Within PBEsol, MoRu2Zn (Fm-3m) is found to have an atomic volume of 13.8 Å^3/atom.
Within SOGGA, Ni5FeCo4 (P4/mmm) is found to have an atomic volume of 10.6 Å^3/atom.
Fe2TlSe2 (iron thallium selenide) (I4/mmm, No. 139) was studied in r2SCAN-L, where its magnetic moment equals 1.14 μB per atom.
In2AsPS6 (Pmmm, No. 47) was studied in PET-OMAD-S (machine-learned potential), where its atomic volume equals 23.3 Å^3/atom.
Within PBEsol+DMFT, Fe3PdNi12 intermetallic (P4/mmm, No. 123) ([001]–[110] shear strain: +3%) is found to have a maximum PM-phase persistent d-shell moment of 2.533 μ_B and a largest equal-time local magnetic moment of any d shell of 2.754 μ_B.
Within HSE06+D3, GeH3BCl5NSi (P21/m, No. 11) (at p = 3 GPa) is found to have an a-axis length of 7.121 Å, a lattice parameter b of 6.519 Å, a c lattice constant of 8.839 Å, a calculated density of 2.477 g/cc, a ⟨d_NN⟩ of 1.675 Å and a smallest first-neighbour distance of silicon of 1.698 Å.
CO2 (C2/m) was studied in HSE06, where its ΔE_f equals -0.80 eV per atom.
NaScO2 (sodium scandium oxide) (R-3m, No. 166) (keeping the NaYbO2 lattice) was studied in MVS, where its average electron effective mass equals 1.50 m₀.
rock-salt ScSe was studied in WC, where its density of electronic states g(E) within roughly 0.2 eV on either side of the Fermi level equals 0.599 states/eV per atom and its average electron speed at the Fermi level equals 6.627 10⁵ m/s.
Zr4Co intermetallic (Ibam, No. 72) was studied in HLE17, where its computed bandgap equals 0.00 eV.
Within PBEsol, Pb3ZrTiSnO9 (Cm, No. 8) (under biaxial strain of -1.5% in the (010) plane) is found to have a computed lowest direct band-gap energy E_dir of 2.789 eV.
MgB2GeO6 (R-3, No. 148) was studied in HSE06, where its ΔE_f equals -2.41 eV per atom.
Within r2SCAN, ordered RhCoHgAl0.75Ga0.25 (P-43m, No. 215) (remark: doubtful: the average over energy may be far from the value at the Fermi level itself, and can even change the other way) is found to have a density of electronic states g(E) within roughly 0.4 eV on either side of the Fermi level of 0.551 states/eV per atom.
Zr6MnSn2 intermetallic (P-62m, No. 189) (at p = 4 GPa) was studied in HSE06, where its atomic volume equals 20.7 Å^3/atom.
W2N3Cl3 (Pm, No. 6) was studied in rVV10, where its softest optical mode frequency at q = 0 (negative if unstable) equals -102.2 1/cm.
Within rev-vdW-DF2, Sn3Br2I4 (P-3m1, No. 164) (at p = 2 GPa) is found to have an atomic volume of 35.2 Å^3/atom.
Within r2SCAN, AgNa4Cl5 (silver sodium chloride) (Immm, No. 71) (keeping the KNa4Cl5 lattice) is found to have a polycrystalline shear modulus in the Voigt-Reuss-Hill approximation of 11.07 GPa, an E_VRH of 27.83 GPa, a polycrystalline Poisson's ratio ν (Hill average) of 0.258, a v_L (polycrystal) of 3.603 km/s and a polycrystalline transverse sound velocity of 2.059 km/s.
Pd12AuSn3 (P4/mmm) (-1% uniaxial strain along [001]) was studied in PBEsol, where its atomic volume equals 15.5 Å^3/atom.
Experiment gives CF4 (C2/c) at ambient pressure a volume of 13.28 Å³/atom (diffraction). Within MACE-MPA-0+D3(BJ) (machine-learned potential), α-CF4 (C2/c, No. 15) (at p = 6 GPa) is found to have an atomic volume of 11.2 Å^3/atom.
RbFeGaF6 (P312) was studied in MACE-MPA-0 (machine-learned potential), where its C44 equals 11.37 GPa, its polycrystalline Poisson's ratio ν (Hill average) equals 0.326, its v_L (polycrystal) equals 3.720 km/s, its polycrystalline transverse sound velocity equals 1.891 km/s and its Debye temperature (elastic) equals 242.8 K.
Y2SnC (yttrium tin carbide) (P63/mmc, No. 194) (uniaxial strain ε = -3.6% along [11-20]) was studied in HSE06, where its density of electronic states g(E) within roughly 0.2 eV on either side of the Fermi level equals 0.309 states/eV per atom, its strain-induced change in total energy equals 13.86 meV atom⁻¹ and its applied uniaxial stress (σ > 0 for tension) equals -5.445 GPa.
Fe6PtGe (iron platinum germanide) (P4/mmm, No. 123) was studied in PBEsol, where its magnetic moment equals 1.71 μB per atom.
Zr8NiRuGa2 intermetallic (P422, No. 89) was studied in HSE06, where its ΔE_f equals -0.41 eV per atom.
Experiment gives LaAlO3 (R-3c) a bulk modulus of 177 GPa (rhombohedral perovskite, XRD). Within HSE06, rhombohedral LaAlO3 (remark: doubtful: the cell is unstable against strain in DFT) is found to have a compression modulus of 198 GPa.